MgGa2SnN4 in I-42m; DFT (PBEsol); hole eff. mass (directional harmonic avg.): 0.351 m₀; VRH shear modulus G: 77.73 GPa; E_VRH: 200.0 GPa; c11: 208.8 GPa; c12: 127.4 GPa
SbAlO2S in P4mm; HISS; cell volume per atom: 14 Å³/atom
Cu3 Sb1 Te4 in #215; r2SCAN meta-GGA; volumetric mass density: 6.117 g cm⁻³; mean nearest-neighbour distance: 2.598 Å; cell length a: 6.067 Å; average distance between Te and its 4 nearest neighbours: 2.633 Å
Pb3Hg2ZnS6 (lead mercury zinc sulfide) in #156; DFT-LDA; me*: 0.15 m₀
chalcopyrite silver aluminum selenide in #122; r²SCAN+D4; calculated band gap: 1.8 eV; vs measured: band gap = 2.55 eV
Mg-Cu-Ag compound Mg6CuAg in #139; BLYP; ΔHf: -0.1 eV per atom
Ga6N2P3As in P3m1; DFT (PBEsol); lowest q = 0 optical phonon frequency ν_opt (minus sign if imaginary): 42.75 cm-1
Al2 B1 In1 N1 P3 in #8; DFT (PBEsol); VRH shear modulus G: 54.69 GPa; E_VRH: 139.0 GPa; highest Γ-point phonon frequency of the simulation cell: 854.3 cm-1; ΔE_mix vs. Cm Al3BNP3 and Cm In3BNP3: -58.79 meV/atom; Poisson's ratio from the Hill-averaged bulk and shear moduli: 0.271; longitudinal sound speed in the polycrystalline material: 6.968 km s⁻¹
CsRbSe2 in Pmc21; r²SCAN+D3(BJ) (remark: doubtful: it includes the strain energy of another functional's geometry); ΔHf: -1.1 eV per atom
L21 ZrPd2Al; SCAN; cell volume per atom: 16 Å³/atom
ordered Cs0.5K0.5NaTe in #99, +2.4% equibiaxial strain in (110); DFT (PBEsol) (remark: without LO-TO splitting); top zone-centre optical mode: 173 cm-1
I6 Mg1 Rb1 Sb1 in #149; DFT (PBEsol); lowest q = 0 optical phonon frequency ν_opt (minus sign if imaginary): 21.17 cm-1; average electronic part of the relative permittivity: 4.374; static refractive index n(0) averaged over directions: 2.091; birefringence n∥ − n⊥ relative to the optic axis: -0.318
Sc-Hf-Cu compound Sc2HfCu2 in #164; PET-MAD-S 1.6 (machine-learned potential); ΔHf: 0.0 eV per atom
MnPtNi4 in P2/m; DFT-LDA; net magnetic moment μ: 1.0 μ_B/atom
TlTaF6 (thallium tantalum fluoride) in #225; SevenNet-l3i5 (machine-learned potential); lowest q = 0 optical phonon frequency ν_opt (minus sign if imaginary): -31.12 cm-1
strontium hexafluorozirconate in #225; r2SCAN meta-GGA (remark: doubtful); hole eff. mass (directional harmonic avg.): 6.111 m₀